DFT results

With Stillinger-Weber (force field), we obtain for Cd2Hg2SeSTe2 in Pmm2 (-0.75% biaxial strain in the (010) plane) an energy relative to the unstrained structure of 0.794 meV/atom and a ⟨σ∥⟩ (tension positive) of -0.569 GPa.
With r²SCAN, we obtain for KScHf₂O₆ in No. 25 (on the lattice of KScTi2O6) an electron effective mass m* of 0.91 m₀.
Calculations on CoNiZnSn in No. 99 (+2.4% biaxial strain in the (001) plane) with DFT-LDA yield an average DOS within approximately ±0.2 eV of the Fermi level of 0.713 states/eV per atom, a spin polarization near EF of -3.67 % and a maximum atom-resolved spin moment of 0.388 Bohr magnetons.
With GGA-PBEsol, we obtain for NbV in No. 65 (-1.2% biaxial strain in the (010) plane) an average DOS within approximately ±0.2 eV of the Fermi level of 1.466 states/eV per atom, an average Fermi velocity of 4.289 10⁵ m/s and a ⟨σ∥⟩ (tension positive) of -2.765 GPa.
Calculations on yttrium indium oxide (YInO₃) in No. 155 with MACE-MPA-0 (machine-learned potential) yield an incompressibility of 144 GPa.
Calculations on SnSiC2 in P-6m2 with GW (G0W0 from PBE) yield a calculated smallest valence-to-conduction band gap at the same k-point of 1.035 eV.
With GGA-PBEsol, we obtain for a sheet of ZrSeTe a WF of 4.93 eV.
Calculations on ZrCo6Si2Ge4 in P-6m2 with DFT-LDA yield a unit-cell parameter a of 4.916 Å, a c-axis length of 7.541 Å, a mass per unit volume of 8.329 g/cc and a mean nearest-neighbour distance of 2.381 Å.
Calculations on Ta₂W₃ in No. 69 (+2% uniaxial strain along [100]) with GGA-PBEsol yield a calculated Eg of 0.00 eV.
Calculations on GaAl₂N₃ in No. 186 with HSE yield a calculated Eg of 4.74 eV. When GaAl2N3 (alloy, P63mc) is measured, the band gap is 4.87 eV (film, optical transmittance and reflectance).
Calculations on Mn₃SnC in No. 221 with optB86b-vdW yield a magnetic moment of 0.61 Bohr magnetons per atom. Measurements on it find a saturation moment per atom of 0.234 μB (cubic antiperovskite, powder, 5 K, SQUID magnetization).
With GGA-PBE, we obtain for cubic perovskite BaMoO₃ in No. 221 (at 20 GPa) (remark: without LO-TO splitting) a highest phonon wavenumber at q = 0 (without LO–TO splitting) of 656 cm^-1.
Calculations on L21 Co₂CrGa with GGA-PBEsol yield an average DOS within approximately ±0.2 eV of the Fermi level of 0.997 states/eV per atom, an average Fermi velocity of 1.318 10⁵ m/s, a spin polarization near EF of 94.83 %, an isotropic shear modulus μ (Hill approximation) of 83.99 GPa, a VRH Young's modulus of 224.5 GPa and a stiffness matrix element C11 of 273.0 GPa.
With MACE-MPA-0 (machine-learned potential), we obtain for ZnCdTe₂ in No. 160 an E − E(P4̄m2) of 7.36 meV/atom.
With GFN1-xTB (tight binding), we obtain for ZrS2 in Fm-3m a cell volume per atom of 20.4 Å^3/atom.
Calculations on ZnNi2O4 in Fd-3m with r2SCAN+rVV10 yield an average DOS within approximately ±0.4 eV of the Fermi level of 0.447 states/eV per atom, a spin polarization near EF of 99.92 % and a maximum atom-resolved spin moment of 0.982 Bohr magnetons.
Calculations on TaRuO₄ in No. 65 with GGA-PBEsol yield an average DOS within approximately ±0.2 eV of the Fermi level of 0.621 states/eV per atom.
Calculations on InGaAl2O6 in R3 with GW (G0W0 from PBE) yield a calculated smallest valence-to-conduction band gap at the same k-point of 5.031 eV.
With HSE, we obtain for NbVO₅ in No. 8 a calculated smallest valence-to-conduction band gap at the same k-point of 3.494 eV.
With DFT-LDA, we obtain for NbReS2Se2 in P-6m2 (+1% uniaxial strain along [1-100]) an average DOS within approximately ±0.2 eV of the Fermi level of 0.713 states/eV per atom.
With r2SCAN+D3(BJ), we obtain for CdSnO₂ in No. 99 (at 1 GPa) (remark: without LO-TO splitting) a highest phonon wavenumber at q = 0 (without LO–TO splitting) of 503 cm^-1.
Calculations on a sheet of CuBi₂S₄ with GGA-PBE yield an average DOS within approximately ±0.2 eV of the Fermi level of 0.558 states/eV per atom.
With PET-OMAD-S (machine-learned potential), we obtain for La2Hg in P63/mmc (remark: doubtful: it relaxed to a cell whose proportions differ from the given one's by over 8%) an isotropic shear modulus μ (Hill approximation) of 4.78 GPa, a VRH Young's modulus of 13.86 GPa, a stiffness matrix element C11 of 60.92 GPa, a stiffness matrix element C12 of 53.23 GPa, a stiffness matrix element C13 of 26.96 GPa and a stiffness matrix element C33 of 71.14 GPa.
Calculations on Ti₃Co₃GeSi₂ in No. 174 (+1.2% uniaxial strain along [1-100]) with DFT-LDA yield an average transverse strain of -0.354 %.